First-principles data

RuNiAl₂ [P4/mmm], +2% biaxial strain in the (110) plane by PBE => density of states within about 0.2 eV of the Fermi energy 0.359 states/eV per atom, ⟨vF⟩ 5.183 10⁵ m/s
Ba₂InTaO₆ [P4/mmm] by PBE (remark: doubtful: it includes the strain energy of another functional's geometry) => E_form -2.59 eV/atom
Pb₂ZrTiO₆ [Fm3̄m] by r2SCAN (remark: doubtful) => conduction-band effective mass 0.79 m_0
NaLaIrO₄ [I4mm] by SevenNet-l3i5 (machine-learned potential) => incompressibility 128 GPa
TaSi3C4 [P3m1] by PET-MAD-S 1.6 (machine-learned potential) => elastic stiffness constant C44 92.71 GPa, νH 0.238, longitudinal acoustic velocity (polycrystalline average) 8.104 km/s, S-wave velocity of the polycrystalline material 4.749 km/s, Debye characteristic temperature from elastic data 698.8 K
cubic K₃Bi by HSE06 => calculated lowest direct bandgap 0.745 eV
α-quartz SiO₂ [P3₁21], -2% biaxial strain in the (0001) plane by rev-vdW-DF2 => strain energy 3.136 meV atom⁻¹, ⟨σ∥⟩ (tension positive) -1.905 GPa
Sr₃ZrTi₂O₉ [P3̄m1], -1.5% biaxial strain in the (11-20) plane by PBEsol => lattice parameter along the a axis 5.566 Å, c lattice constant 6.794 Å, theoretical density 5.341 g cm⁻³, average nearest-neighbor distance 2.099 Å, shortest bond length from Sr to its first coordination sphere 2.733 Å, largest Sr–ligand distance in the first coordination shell 2.850 Å
ScAlN2 [P3m1] by GW (G₀W₀@PBEsol) => calculated band gap 4.28 eV
WMo₃SeTe₇ [Pm] by rev-vdW-DF2 => density of states within about 0.4 eV of the Fermi energy 0.340 states/eV per atom
Na₂TiMoO₆ [P4/mmm] by PET-MAD-S 1.6 (machine-learned potential) => volume per atom 11.5 Å³/atom
Sn₃C [P3m1] by RPBE => density of states at the Fermi energy 0.546 states/eV per atom
GaAs, +0.75% biaxial strain in the (001) plane by PBE => volume per atom 23.9 Å³/atom; vs observed: unstrained GaAs (F-43m): volume 22.59 Å³/atom (diffraction)
K2PdCl6 [Fm-3m] by PBE (remark: doubtful) => low-frequency dielectric constant 9.6
Y₃GaN₄ [R3̄m], on the lattice of Y3ScN4 by r2SCAN => elastic stiffness constant C11 261.6 GPa, elastic stiffness constant C12 129.9 GPa, elastic stiffness constant C13 56.87 GPa, elastic stiffness constant C33 326.1 GPa, elastic stiffness constant C44 49.09 GPa
W₂GeSi₃ [I4₁md], +2% uniaxial strain along [001] by r2SCAN => volume per atom 14.0 Å³/atom